According to DFT-r2SCAN, Mg2AuGaSe4 (space group I-42m, no. 121) has a m_e* of 0.14 mₑ.
At the r²SCAN+rVV10 level, germanium monotelluride (GeTe) (space group P3m1, no. 156) shows a V/N of 30.9 Å³/atom. Experimentally, GeTe (Fm-3m) has a volume of 26.81 Å³/atom (diffraction).
At the DFT-r2SCAN level, Ba3Sc2ZrO9 (space group P-3m1, no. 164) (under biaxial strain of +3% in the (11-20) plane) (remark: without LO-TO splitting) shows a top zone-centre optical mode of 676 1/cm.
At the r²SCAN+D3(BJ) level, SrInF6 (space group Fm-3m, no. 225) shows a density of states within about 0.2 eV of the Fermi energy of 2.295 states/eV per atom.
At the DFT-HSE06 level, CdZnSi2SbP3 (space group P1, no. 1) (pressure: 4 GPa) shows a calculated smallest valence-to-conduction band gap at the same k-point of 1.536 eV.
According to DFT-PBEsol, Ag2ZnTiS2Te2 (space group Fmm2, no. 42) has a heat of formation of -0.44 eV atom⁻¹.
According to DFT-HSE06, δ-Al3Ni2 ([0001]–[11-20] shear strain: +1.5%) has a calculated band-gap energy of 0.00 eV.
According to DFT-HSE06, LuInGa (space group P-6m2) has a V/N of 21.9 Å³/atom.